Crystal; Space group; Case; Method; Remark; Result; observed
AgAu₄Ba₂Sb₃; C222; Pt substituting for Au (site 3 of 3), sublattice concentration 1/12; WC; -; electronic DOS in a window of about ±0.4 eV centered on the Fermi energy 0.307 states/eV per atom; -
AsLiMn; P4/nmm; -; LAK; -; "electronic DOS in a window of about ±0.4 eV centered on the Fermi energy 0.014 states/eV per atom; highest spin moment of any atom 3.971 μ_B"; ordered moment = 3.72 μB (tetragonal, antiferromagnetic, for Mn, 1.6 K, neutron powder diffraction)
Pd2Si; P31m; In substituting for Si (site 2 of 2), 1 in 9; vdW-DF; -; electronic DOS in a window of about ±0.4 eV centered on the Fermi energy 0.254 states/eV per atom; -
K2TiNbO6; P4mm; -; r²SCAN; doubtful; electronic DOS in a window of about ±0.4 eV centered on the Fermi energy 0.339 states/eV per atom; -
Na3HgF6; R3; neutral Na vacancy (site 1 of 3), 30-atom cell; r²SCAN; doubtful: the average over energy may be far from the value at the Fermi level itself, and can even change the other way; electronic DOS in a window of about ±0.4 eV centered on the Fermi energy 0.567 states/eV per atom; -
Zr4S2Se5Te; P3m1; -; rVV10; -; electronic DOS in a window of about ±0.4 eV centered on the Fermi energy 0.266 states/eV per atom; -
BaIr4Ge6; I-42m; neutral Ir vacancy, 33-atom cell; MS1; -; electronic DOS in a window of about ±0.4 eV centered on the Fermi energy 0.310 states/eV per atom; -
Hf₄NiSi; I422; Mn substituting for Ni, sublattice concentration 1/4; HSE06; doubtful: the average over energy may be far from the value at the Fermi level itself, and can even change the other way; electronic DOS in a window of about ±0.4 eV centered on the Fermi energy 0.684 states/eV per atom; -
Ir₃La₂Si₄Ta; P4̄m2; Nb substituting for Ta, sublattice concentration 1/4; r2SCAN+SOC; -; electronic DOS in a window of about ±0.4 eV centered on the Fermi energy 0.540 states/eV per atom; -
BBr₅Sc₂Y₂; C2/m; Se substituting for Br (next to 3 Sc and 1 Y), sublattice concentration 1/15; rMS-RPBEl; doubtful: the average over energy may be far from the value at the Fermi level itself, and can even change the other way; electronic DOS in a window of about ±0.4 eV centered on the Fermi energy 0.369 states/eV per atom; -
O₉ReW₂; Cmmm; neutral O vacancy (site 1 of 4), periodic cell with 24 atoms; r²SCAN; -; electronic DOS in a window of about ±0.4 eV centered on the Fermi energy 0.244 states/eV per atom; -
Al₂InMgSr; Imm2; -; r2SCAN+D3(BJ); -; electronic DOS in a window of about ±0.4 eV centered on the Fermi energy 0.243 states/eV per atom; -
Bi₂Pt₃Se₂; I2₁3; -; GGA-PBEsol; -; electronic DOS in a window of about ±0.4 eV centered on the Fermi energy 0.255 states/eV per atom; -
AgCoCu₃; R3m; neutral Cu vacancy (next to 3 Ag and 9 Cu), periodic cell with 35 atoms; GGA-PBEsol; -; "electronic DOS in a window of about ±0.4 eV centered on the Fermi energy 0.622 states/eV per atom; spin polarization near EF -50.02 %; net spin magnetic moment per cell 10.58 μ_B; highest spin moment of any atom 1.629 μ_B"; -
B₂Mg₂NiRh₅; P4/mbm; neutral H interstitial, periodic cell with 40 atoms; HSE06; -; "electronic DOS in a window of about ±0.4 eV centered on the Fermi energy 0.251 states/eV per atom; spin polarization near EF -2.31 %; net spin magnetic moment per cell 5.184 μ_B; highest spin moment of any atom 1.306 μ_B"; -
La2Pd4InSi3; P-4m2; Au substituting for Pd (site 3 of 3), 1 in 16; r²SCAN; -; electronic DOS in a window of about ±0.4 eV centered on the Fermi energy 0.524 states/eV per atom; -
Ag₇Al; Fm3̄m; -; MS-PBEl; doubtful; electronic DOS in a window of about ±0.4 eV centered on the Fermi energy 0.248 states/eV per atom; -
Au₂Mg₃Sc₂Zn; P4̄m2; neutral Au-on-Sc antisite, periodic cell with 32 atoms; MS-B86bl; -; electronic DOS in a window of about ±0.4 eV centered on the Fermi energy 0.495 states/eV per atom; -
Al₂LaSc; Fm3̄m; Ti substituting for Sc, sublattice concentration 1/8; r²SCAN; -; electronic DOS in a window of about ±0.4 eV centered on the Fermi energy 0.559 states/eV per atom; -
NbSe₂; P6₃/mmc; Ge substituting for Nb (site 1 of 2), sublattice concentration 1/12; HSE06+D3(BJ); -; electronic DOS in a window of about ±0.4 eV centered on the Fermi energy 0.487 states/eV per atom; -
CrPTi; P6̄2m; -; HSE12s; -; electronic DOS in a window of about ±0.4 eV centered on the Fermi energy 0.411 states/eV per atom; -
As₃GaIr₄La₂; P4̄m2; -; BEEF-vdW; -; electronic DOS in a window of about ±0.4 eV centered on the Fermi energy 0.594 states/eV per atom; -
Fe4Pt2Pd5Ni5; Cm; Li substituting for Ni (site 3 of 3), 20% Li; r²SCAN; -; "electronic DOS in a window of about ±0.4 eV centered on the Fermi energy 0.606 states/eV per atom; spin polarization near EF -56.15 %; net spin magnetic moment per cell 18.5 μ_B; highest spin moment of any atom 3.365 μ_B"; -
Ru₃Si₂V; P4/mmm; -; HSE12s; -; "electronic DOS in a window of about ±0.4 eV centered on the Fermi energy 0.208 states/eV per atom; spin polarization near EF 40.74 %; highest spin moment of any atom 1.579 μ_B"; -
La₄SbTe₇; P4̄m2; P substituting for Te (site 2 of 5), sublattice concentration 1/14; HSE06; -; electronic DOS in a window of about ±0.4 eV centered on the Fermi energy 0.151 states/eV per atom; -
Co₄CuNiPt₄; Cm; -; GGA-PBEsol; -; "electronic DOS in a window of about ±0.4 eV centered on the Fermi energy 1.082 states/eV per atom; spin polarization near EF -53.99 %; highest spin moment of any atom 1.916 μ_B; E_mix (ref. Co₄Ni₅Cu and Co₄Pt₅Cu, both Cm) -12.63 meV atom⁻¹"; -
Pd₇Pt₂; P6̄2m; -; HISS; -; electronic DOS in a window of about ±0.4 eV centered on the Fermi energy 1.129 states/eV per atom; -
Al₃CoIr₂; P4/mmm; -; GGA-PBEsol; -; "electronic DOS in a window of about ±0.4 eV centered on the Fermi energy 0.283 states/eV per atom; spin polarization near EF 7.25 %; highest spin moment of any atom 0.304 μ_B"; -
Sc2HfN3; P-3m1; neutral Hf vacancy, 24-atom cell; HISS; -; electronic DOS in a window of about ±0.4 eV centered on the Fermi energy 0.001 states/eV per atom; -
InLa₂; Pnma; -; r²SCAN; -; electronic DOS in a window of about ±0.4 eV centered on the Fermi energy 1.071 states/eV per atom; -
Mg2RhNiSb2; C2/c; -; r²SCAN; -; electronic DOS in a window of about ±0.4 eV centered on the Fermi energy 0.547 states/eV per atom; -
Fe; Fm-3m; V substituting for Fe, 1 in 27; r²SCAN; doubtful; "electronic DOS in a window of about ±0.4 eV centered on the Fermi energy 0.758 states/eV per atom; spin polarization near EF -64.38 %; highest spin moment of any atom 2.807 μ_B"; -